DFT results

Calculations on RbPb2Cl5 (P21/c) with r2SCAN yield a cohesive energy of 3.23 eV per atom.

Calculations on hexagonal gallium mononitride with RPBE (remark: the highest polar mode's) yield a TO phonon wavenumber at the Brillouin zone centre of 511 cm^-1. In the lab, GaN (P63mc) shows a zone-centre TO phonon of 560 cm⁻¹ (E1).

Calculations on sodium iridate (C2/m) with optB86b-vdW yield a unit cell dimension a of 5.491 angstrom, a unit-cell parameter b of 9.476 angstrom, a lattice parameter c of 5.566 angstrom and an interaxial angle β of 109.53 deg. When it is measured, a = 5.43, b = 9.4, c = 5.61 Å (single crystal, single-crystal XRD, on the paper's own axes).

Calculations on Zr2InC MAX phase with r2SCAN yield a unit cell dimension a of 3.363 angstrom and a lattice parameter c of 15.029 angstrom. In the lab, it shows a = 3.34, c = 14.91 Å (MAX phase).

With HSE06 with spin-orbit coupling, we obtain for bismuth selenide iodide (Pnma) (geometry optimized at the r²SCAN+rVV10 level) a calculated min. direct gap of 1.43 eV. When BiSeI (Pnma) is measured, the smallest direct gap is 1.39 eV (film, room-temperature photoluminescence peak).

Calculations on strontium dinitrate (Pa-3) with revPBE (remark: of the electrons alone, at long wavelengths) yield a refractive index of 1.54 and a linear birefringence of 0.000. In the lab, it shows a refractive index of 1.5878 (cubic, at 589 nm).

Calculations on B2 YIr (Pm-3m) with rev-vdW-DF2 yield a formation enthalpy of -0.83 eV per atom. Experiment gives YIr (Pm-3m) a formation enthalpy of -132 kJ/mol, or -0.683 eV/atom (powder, direct synthesis calorimetry at 1473 K).

With rVV10, we obtain for monoclinic Cu2GeS3 (Cc) a formation enthalpy of -0.36 eV per atom. Experiment gives Cu2GeS3 (Cc) a formation enthalpy of -226 kJ/mol, or -0.39 eV/atom (298 K, EMF).